Computed values

crystal; symmetry; case; method; remark; V/N [Å3/atom]; observed
Au2KP; I-42d; -; TPSS; doubtful; 32; -
Na3BrI2; Cm; ordered, space group Cm, 50% unlike pairs; PBEsol; -; 40; -
SnCuAu2; P4/mmm; -; rev-vdW-DF2; -; 18; -
ordered In0.25Ga0.75P0.5As0.5; R3m; pressurized to 8 GPa; r2SCAN; -; 21; -
HfTiMoPd; P4mm; -; PET-OMat-S (machine-learned potential); -; 17; -
Zn2CdCuO4; P3m1; -; MACE-MPA-0 (machine-learned potential); -; 13; -
cubic Laves phase Co2Zr; -; -; LDA; -; 13; volume 13.89 Å³/atom (diffraction)
ordered In0.5Al0.5P0.5As0.5; Cm; -; PBEsol; -; 24; -